DFT results

formula	symmetry	system	theory	remark	result	expt.
Ge2SnN4	P21/m	-	PET-MAD-S 1.6 (machine-learned potential)	-	lowest zone-center optical phonon frequency (negative if imaginary) 78.77 1/cm	-
ordered Bi₂Se₀.₇₅S₀.₂₅	P3m1, No. 156	ε_[0001] = +2.4%, uniaxial	MS2	-	density of states within about 0.4 eV of the Fermi energy 0.397 states/eV per atom	-
Pb2SnTiO6	Fm-3m	-2.25% biaxial strain in the (001) plane, other dimensions held	DFT-PBEsol	-	hole effective mass (harmonic mean over directions) 0.471 m₀; E_strained − E_unstrained 18.54 meV per atom; mean in-plane normal stress in the tension-positive convention -10.79 GPa	-
ordered Sc₀.₆Al₀.₄N	R-3m, No. 166	ε_[0001] = -1%, uniaxial	DFT-PBEsol	-	E_strained − E_unstrained 1.555 meV per atom; uniaxial stress σ (positive in tension) -4.750 GPa	-
Ti4S7Se	R3m	-	DFT-PBE	-	heat of formation -1.26 eV per atom	-
intermetallic Fe₂Ni	I4/mmm, No. 139	Fmmm input geometry	MACE-MPA-0 (machine-learned potential)	-	atomic volume 11.6 Å³/atom	-
tetragonal platinum monosulfide	-	+0.5% isotropic strain within the (100) plane	GFN1-xTB (tight binding)	-	E_strained − E_unstrained 0.463 meV per atom; mean in-plane normal stress in the tension-positive convention 0.749 GPa	-
GaH₂F	P4/mmm, No. 123	-	DFT-PBEsol	-	atomic volume 11.8 Å³/atom	-
CoZnTe₂ (cobalt zinc telluride)	P3m1, No. 156	+0.75% isotropic strain within the (11-20) plane	DFT-PBE	-	a-axis length 4.238 Å; unit cell dimension c 7.059 Å; crystallographic density D_x 5.782 g cm⁻³; average nearest-neighbor distance 2.581 Å; minimum first-shell coordination distance d_min of Zn 2.645 Å; maximum distance from Zn to its first-shell neighbors 2.689 Å	-
InAlN2	P-6m2	at 8 GPa	PET-MAD-S 1.6 (machine-learned potential)	-	atomic volume 12.0 Å³/atom	-
hcp gold	-	-	PBE+D3	-	atomic volume 17.2 Å³/atom	volume = 17.77 Å³/atom (diffraction)
Sn3SeTe2	P-3m1	-	PBE0	doubtful: the step to a band edge, which was taken from another method's bands, may not hold here	calculated minimum direct band gap 0.333 eV	-
Ga₃As₂Sb	P3m1, No. 156	-	DFT-PBE	-	bulk modulus K 55 GPa	-
wurtzite zinc(II) selenide	P6₃mc, No. 186	-	Stillinger-Weber (force field)	-	bulk modulus K 63 GPa	ZnSe (F-43m): bulk modulus = 62.4 GPa
ordered W₀.₅Mo₀.₅SeTe	P3m1, No. 156	at 3 GPa	hybrid DFT (HSE06)	-	calculated minimum direct band gap 1.750 eV	-
antifluorite rubidium sulphide	-	-	DFT-PBE	-	a-axis length 7.802 Å; crystallographic density D_x 2.839 g cm⁻³; average nearest-neighbor distance 3.378 Å; minimum first-shell coordination distance d_min of Rb 3.378 Å; maximum distance from Rb to its first-shell neighbors 3.378 Å	a = 7.65 Å (antifluorite), density = 2.912 g/cm³ (given as specific gravity)
ordered MoSe₁.₂₅Te₀.₇₅	Pm, No. 6	-	PBE+D3(BJ)	-	bulk modulus K 51 GPa	-
HfZrSe4	C2/m	-	PBE+D3(BJ)	-	minimum first-shell coordination distance d_min of Hf 2.667 Å; maximum distance from Hf to its first-shell neighbors 2.671 Å	-
AsGa₂AlN₄	Pm, No. 6	-	DFT-PBE	-	crystallographic density D_x 5.011 g cm⁻³; average nearest-neighbor distance 1.935 Å; a-axis length 5.505 Å; unit-cell edge length b 3.180 Å; unit cell dimension c 5.645 Å; lattice parameter β (conventional cell) 94.25 deg	-
fcc iridium	Fm-3m, No. 225	-	DFT-PBE	-	bulk modulus K 341 GPa	bulk modulus = 355 GPa (fcc, 300 K)
PbAl2SnO6	I-42m	-	DFT (r2SCAN)	-	crystallographic density D_x 7.491 g cm⁻³; average nearest-neighbor distance 1.996 Å; a-axis length 5.323 Å; unit cell dimension c 7.447 Å; ⟨d_NN⟩ (Sn site, 4-fold coordination) 2.095 Å	-
CoAgCu2	Cmmm	-	EAM (force field)	without LO-TO splitting	highest phonon wavenumber at q = 0 (without LO–TO splitting) 255 1/cm	-
WS₂ (tungsten disulphide)	-	two-dimensional structure	DFT-PBE	without LO-TO splitting	highest phonon wavenumber at q = 0 (without LO–TO splitting) 422 1/cm	-
Cs₂RbI₃ (cesium rubidium iodide)	I4/mmm, No. 139	-	DFT-PBEsol	-	heat of formation -1.68 eV per atom	-